1. SnSi3O8 (space group Cmmm), neutral missing oxygen atom (V(O)) (next to 3 Si), 24-site supercell, all Δμ = 0 relative to the elemental phases: WC (remark: doubtful: it includes the strain energy of another functional's geometry) formation energy 6.22 eV
2. Sc3InN4 (space group Cmmm), neutral N interstitial, 32-atom cell, from the pure elements: PBEsol formation energy 3.48 eV
3. SnGe3S4, 2D sheet: HSE06 (remark: doubtful) electron affinity 3.18 eV
4. HfTiN2 (space group P4/mmm): PBE formation energy -1.82 eV per atom
5. cubic CdS (space group F-43m): PET-OMat-S (machine-learned potential) longitudinal speed of sound in a polycrystal 4.135 km/s, transverse speed of sound in a polycrystal 2.014 km/s, elastic Debye temperature 226.9 K [lab value: CdS (P63mc): transverse speed of sound = 1.79 km/s, Debye temperature = 215 K (from elastic constants, low-temperature limit, T = 0); CdS (wurtzite, P63mc): longitudinal speed of sound = 4.24 km/s]
6. Ru3Co (space group Imm2), (100) surface plane, 8.0 Å slab: PBE (remark: doubtful: it includes the strain energy of another functional's geometry) surface energy 3.17 J/m²
7. HgZnTe2 (space group R3m), neutral missing tellurium atom (V(Te)) (next to 3 Hg and 1 Zn), +2.4% equibiaxial strain in (0001) ∥ cubic {111}, supercell size: 28 atoms: PBEsol mean outward shift of the defect site's first shell of neighbours -0.470 Å, largest shift of a host atom 0.854 Å
8. ScCuTe2 (space group P3m1): PBE volume 26.4 Å³ per atom
9. Cs2Rb2IrCuC4 (space group P3m1): r2SCAN (remark: doubtful: it includes the strain energy of another functional's geometry) energy of mixing from Rb4IrCuC4 and Cs4IrCuC4 in the P-3m1 structure 6.166 meV/atom
10. L12 Pt3Mn (space group Pm-3m), (111) surface, 9.1 Å film: PBE surface energy 1.64 J/m²
11. AgAu3 (space group Pm-3m): LDA volume 16.5 Å³ per atom
12. SrF2, film with its surfaces parallel to the (111) planes, t ≈ 10 Å, outermost F atoms replaced with H: PBE height between the outermost atoms 8.468 Å, distance from a replaced site to the nearest atom of the rest of the film 2.544 Å
13. SnBiSbTe4 (space group R3m), neutral missing tellurium atom (V(Te)) (next to 3 Sb), 28-site supercell, all Δμ = 0 relative to the elemental phases: PET-OMAD-S (machine-learned potential) (remark: doubtful: it includes the strain energy of another functional's geometry) formation energy 1.51 eV
14. BaPbTi2O6 (space group P4mm): r²SCANh calculated band gap 3.01 eV
15. HgCdZn2S4 (space group P3m1), aluminum on the zinc site (Al(Zn)) (site 2 of 2), on 1 of 8 sublattice sites: r2SCAN substitution energy 0.50 eV
16. TiVSi2 (space group Cmmm): PET-OMat-S (machine-learned potential) lowest optical phonon at the zone centre (negative if imaginary) 24.34 cm⁻¹
17. NbS2Cl2 (space group C2/m), 2D sheet, 2L: HSE06 (remark: doubtful: the step to a band edge, which was taken from another method's bands, may not hold here) calculated smallest direct gap 2.517 eV
18. Bi2Sb4Te9 (space group P-1), selenium on the tellurium site (Se(Te)) (site 3 of 5), on 1 of 18 sublattice sites: r²SCAN+rVV10 calculated gap between filled and empty levels 0.175 eV
19. pyrite-type PdSe2, (010) surface plane, 12.7 Å slab: PBE work function 4.83 eV [lab value: PdSe2 (puckered pentagonal layered, Pbca): work function = 4.88 eV (film, 20 layers, Kelvin probe force microscopy)]
20. Ga6Te4SeS (space group Cm): PET-MAD-S 1.6+D3(BJ) (machine-learned potential) bulk modulus 21 GPa
21. orthorhombic GeSe, 2D sheet, layer number N = 1: LDA ionization potential 4.38 eV [lab value: GeSe (orthorhombic layered, Pnma): ionisation energy = 5.48 eV (XPS)]
22. Ba3ZnP2S (space group P4/mmm), (110) surface plane, 16.5 Å slab: PBE electron affinity 2.92 eV
23. Ag2Ni3Sn2 (space group C2/m): PET-OMat-S (machine-learned potential) lowest optical phonon at the zone centre (negative if imaginary) 47.38 cm⁻¹
24. TiSnTe4 (space group P3m1), antimony on the titanium site (Sb(Ti)), on 1 of 4 sublattice sites: LDA density of states within about 0.4 eV of the Fermi level 0.551 states/eV per atom
25. PdNiSi2 (space group Pmc2_1), (010) surface plane, 11.7 Å slab: PBEsol work function 4.38 eV
26. ZrHf3O8 (space group P-4m2), niobium on the hafnium site (Nb(Hf)) (site 1 of 2), on 1 of 6 sublattice sites: PBEsol (remark: doubtful: the moment doesn't fit the electron count, so bands are partly filled on this k-mesh) net spin moment of the cell 0.875 μB, largest spin moment on one atom 0.388 μB
27. TiNiSi (space group F-43m), (110) surface plane, 3.9 Å slab: PBE electron affinity 3.98 eV
28. Al4BiAs2Sb (space group R3m), (11-20) surface plane, 10.7 Å slab: PBE calculated band gap 0.38 eV
29. Rb2CdI2Cl2 (space group I4/mmm): PBE mean electron effective mass 0.44 electron masses
30. Ca3SSe2 (space group P-6m2), (11-20) surface, 4.1 Å film: PBE ionization potential 5.35 eV
31. Cr2CGe MAX phase (space group P6_3/mmc), neutral interstitial hydrogen (H(i)), 32-site supercell, all Δμ = 0 relative to the elemental phases: PET-OMat-S (machine-learned potential) formation energy 1.18 eV
32. YAlO3 (space group R-3c), (11-20) surface, 5.3 Å film: RPBE (remark: doubtful: it includes the strain energy of another functional's geometry) surface energy 1.09 J/m²